{"formula": "tetragonal ordered PbSe0.5Te0.5", "sg": "P4/nmm, No. 129", "case": "(001)-plane biaxial strain: +2.4%, cell clamped out of plane", "xc": "hybrid DFT (HSE06)", "theoretical band gap [eV]": 0.96, "measured": "unstrained PbSe0.5Te0.5 (alloy, Fm-3m): band gap = 0.3 eV (300 K, optical gap)"}
{"formula": "orthorhombic AlGa2As3", "sg": "C222, No. 21", "xc": "rSCAN", "theoretical smallest direct gap [eV]": 1.357}
{"formula": "orthorhombic SnGaYLa", "sg": "Amm2, No. 38", "xc": "hybrid DFT (HSE06)", "lowest optical phonon at the zone centre (negative if imaginary) [cm⁻¹]": 77.08}
{"formula": "monoclinic Cu4ScY", "sg": "C2/m, No. 12", "xc": "DFT (PBEsol)", "energy of formation [eV per atom]": -0.19}
{"formula": "rhombohedral BaSbO3", "sg": "R3, No. 146", "xc": "hybrid DFT (HSE06)", "lowest optical phonon at the zone centre (negative if imaginary) [cm⁻¹]": -107.1}
{"formula": "cubic AlPd", "sg": "P213, No. 198", "xc": "SevenNet-l3i5 (machine-learned potential)", "energy of formation [eV per atom]": -0.92, "measured": "AlPd (phase not stated): formation enthalpy = -180 kJ/mol"}
{"formula": "cubic Pt3CoSi8", "sg": "Pm-3m, No. 221", "xc": "vdW-DF2", "remark": "without LO-TO splitting", "top optical phonon [cm⁻¹]": 368}
{"formula": "Zn6S5Te", "sg": "P3m1", "xc": "Stillinger-Weber (force field)", "shear modulus (Hill average) [GPa]": 33.73, "Young's modulus (Hill average) [GPa]": 91.37, "elastic constant C11 [GPa]": 178.9, "elastic constant C12 [GPa]": 92.51, "elastic constant C13 [GPa]": 72.17, "elastic constant C33 [GPa]": 129.8}
{"formula": "rhombohedral PdSiF6", "sg": "R-3m, No. 166", "xc": "DFT (PBEsol)", "mean distance to the nearest neighbour [Å]": 1.770, "lattice constant c [Å]": 5.503}
{"formula": "tetragonal AgPt8", "sg": "I4/mmm, No. 139", "xc": "DFT (LDA)", "energy of formation [eV per atom]": 0.02}
{"formula": "orthorhombic BiCaO2I", "sg": "Cmcm, No. 63", "xc": "DFT (PBEsol)", "shear modulus (Hill average) [GPa]": 21.82, "Young's modulus (Hill average) [GPa]": 56.42, "Poisson's ratio (Hill average)": 0.293, "longitudinal speed of sound in a polycrystal [km/s]": 3.398, "transverse speed of sound in a polycrystal [km/s]": 1.840, "elastic Debye temperature [K]": 221.5}
{"formula": "rhombohedral Mo3NbS8", "sg": "R3m, No. 160", "xc": "rVV10", "energy of formation [eV per atom]": -1.02}
{"formula": "monoclinic Ag3CuBa2O4", "sg": "C2/m, No. 12", "xc": "DFT (PBEsol)", "mean electronic relative permittivity": 6.231, "long-wavelength refractive index (mean over directions)": 2.496}
{"formula": "monoclinic ScAcNa2Se4", "sg": "P2/m, No. 10", "xc": "SevenNet-0 (machine-learned potential)", "lowest optical phonon at the zone centre (negative if imaginary) [cm⁻¹]": 57.55}
{"formula": "monoclinic Hg2Na2TeSe", "sg": "C2/m, No. 12", "xc": "DD-PBE0", "theoretical band gap [eV]": 1.84}
{"formula": "rhombohedral AcCsTeSe", "sg": "R3m, No. 160", "case": "under uniaxial strain of +1% in the [11-20] direction", "xc": "DFT (r2SCAN)", "mean transverse strain [%]": -0.277}
{"formula": "trigonal Ga3Cu2", "sg": "P-3m1, No. 164", "xc": "DFT (PBEsol)", "lowest optical phonon at the zone centre (negative if imaginary) [cm⁻¹]": 88.81}
{"formula": "orthorhombic TiAg2Na2S4", "sg": "C222, No. 21", "xc": "PET-MAD-S 1.6 (machine-learned potential)", "volume [Å³ per atom]": 24.0}
{"formula": "Ba4HfGe3O12", "sg": "P4/mmm", "xc": "DFT (PBEsol)", "remark": "doubtful", "hole mass (harmonic mean over directions) [m_e]": 1.141}
{"formula": "cubic MgLiAs", "sg": "F-43m, No. 216", "xc": "DFT (PBEsol)", "mean lattice thermal conductivity at 300 K [W/(m K)]": 9.842, "mean lattice thermal conductivity at 300 K with a single isotope of each element [W/(m K)]": 10.03}
{"formula": "trigonal SnTlScBr6", "sg": "P312, No. 149", "case": "under uniaxial strain of +1.5% in the [1-100] direction", "xc": "DFT (r2SCAN)", "energy relative to the unstrained cell [meV/atom]": 0.247, "uniaxial stress, positive in tension [GPa]": 0.152}
{"formula": "Mg2STe", "sg": "R3m", "xc": "M06-SX", "theoretical band gap [eV]": 2.43}
{"formula": "rhombohedral ZnPdSrBa", "sg": "R3m, No. 160", "case": "in the unit cell of BaSrPdAl", "xc": "hybrid DFT (HSE06)", "density of states within about 0.2 eV of the Fermi level [states/eV per atom]": 0.511}
{"formula": "monoclinic PdPtBa4", "sg": "C2/m, No. 12", "xc": "HISS", "volume [Å³ per atom]": 47.2}